First-principles data

Cl3 Cu4 I1 (No. 215) was studied in DFT-PBEsol, where its average volume per atom equals 20.4 Å³ per atom. Within AM05, Ag1 Al3 (No. 139) is found to have an average volume per atom of 16.4 Å³ per atom. Within PBE+D3, cubic BAs ((001)-plane biaxial strain: -2.4%) is found to have a m_e* of 0.29 m_0. Within DFT-r2SCAN, N1 Ti1 (uniaxially strained by -2% along [111]) is found to have an average volume per atom of 9.4 Å³ per atom. As measured, unstrained N1 Ti1 (Fm-3m) has a volume of 9.51 Å³/atom (diffraction). Within WC, GaBP2 (P3m1) is found to have a heat of formation of -0.15 eV/atom. Within DFT (LDA), Ga2PAs (R-3m) is found to have a D(E) averaged from about 0.2 eV below to about 0.2 eV above E_F of 0.456 states/eV per atom and an average band velocity magnitude at E_F of 8.437 10⁵ m/s. Ba1 Mg2 Sb2 (No. 164) (pressurized to 1.5 GPa) was studied in AM05, where its harmonic mean of the directional hole effective masses equals 0.228 m_0. cristobalite-type BPO4 (No. 82) ((001)-plane biaxial strain: +0.5%) was studied in DFT-PBEsol, where its bulk modulus B equals 56 GPa. Measurements on BPO4 (I-4) find a bulk modulus of 56 GPa (powder, high-pressure X-ray diffraction). hexagonal WC (uniaxially strained by +1.2% along [0001]) was studied in DFT-PBEsol, where its length of lattice vector a equals 2.892 Å, its lattice parameter c equals 2.861 Å, its ρ_calc equals 15.69 g/cc, its average distance from each atom to its closest neighbor equals 2.199 Å, its d_min(C–first shell) equals 2.199 Å and its maximum first-shell C–neighbour separation r_max equals 2.199 Å. When unstrained WC (simple hexagonal, P-6m2) is measured, the density is 15.7 g/cm³. When unstrained WC (α, hexagonal, P-6m2) is measured, a = 2.906, c = 2.839 Å. B2 C1 La1 Pt2 (No. 139) was studied in DFT-r2SCAN, where its computed band gap equals 0.00 eV. In experiments on it, the band gap is 0 eV (LuNi2B2C type, a metal, no gap). Within DFT-PBEsol, BaAlGeH (P3m1) (at 2 GPa) is found to have a lowest optical phonon frequency at Γ (imaginary shown as negative) of 115.8 cm^-1. Within r²SCAN+D3(BJ), Ag3 Br4 Li1 (No. 221) is found to have a harmonic mean of the directional hole effective masses of 0.619 m_0 and a ΔE_mix vs. Fm-3m AgBr and Fm-3m LiBr of 17.19 meV per atom. Within PET-MAD-S 1.6 (machine-learned potential), B1 C1 Li1 (No. 194) (pressurized to 6 GPa) is found to have an average volume per atom of 7.2 Å³ per atom. AlB2-type ScB2 (P6/mmm) was studied in DFT (LDA), where its average volume per atom equals 9.6 Å³ per atom. Experimentally, it has a volume of 10.08 Å³/atom (diffraction). antifluorite Mg2Sn (No. 225) ((001)-plane biaxial strain: +1%) was studied in DFT-PBEsol, where its average volume per atom equals 25.9 Å³ per atom. Experiment gives unstrained Mg2Sn (Fm-3m) a volume of 25.80 Å³/atom (diffraction). Within DFT-PBEsol, Cu is found to have a Grüneisen coefficient at a temperature of 300 K of 2.052. Measurements on it find a Grüneisen parameter of 1.96 (fcc, 298 K, from expansion, compressibility and heat capacity). Within r²SCAN+D3(BJ), Al3 N1 Sb2 (No. 119) is found to have a D(E) averaged from about 0.2 eV below to about 0.2 eV above E_F of 0.101 states/eV per atom. NiCu2Hg (P4/mmm) was studied in PET-OMAD-S (machine-learned potential), where its bulk modulus B equals 149 GPa. Within DFT (LDA), Co1 Ge2 Ni1 (No. 123) (fixed CoNiSi2 cell) is found to have a D(E) averaged from about 0.2 eV below to about 0.2 eV above E_F of 0.571 states/eV per atom and an average band velocity magnitude at E_F of 4.368 10⁵ m/s. Within DFT-r2SCAN, Nb2ZrC3 (P-3m1) is found to have a D(E) averaged from about 0.2 eV below to about 0.2 eV above E_F of 0.283 states/eV per atom, an unscreened plasma energy averaged over polarisation directions of 5.450 eV, an intraband plasma frequency ω_p (E ∥ ab) of 5.586 eV, a Drude ħω_p (c-axis component) of 5.167 eV, a product of resistivity and electron mean free path, averaged over directions of 11.71 10⁻¹⁶ Ω m² and a basal-plane resistivity scaling figure of merit (ρ_0λ) of 11.24 10⁻¹⁶ Ω m². CoCuAl2 (Fm-3m) was studied in DFT-PBEsol, where its Debye temperature from elastic constants equals 493.4 K. Al1 N2 Sc1 (No. 166) ([0001]–[11-20] shear strain: +2.25%) was studied in DFT-PBEsol, where its bulk modulus B equals 232 GPa. Within PET-OMAD-S (machine-learned potential), Ca1 Ni2 P2 (No. 139) is found to have an average volume per atom of 13.8 Å³ per atom. α-Li2O was studied in DFT-PBEsol (remark: doubtful), where its isotropic average of the lattice thermal conductivity tensor at 300 K equals 19.19 W/m-K and its Tr(κ_L)/3 at 300 K with zero isotopic mass variance equals 19.76 W/m-K.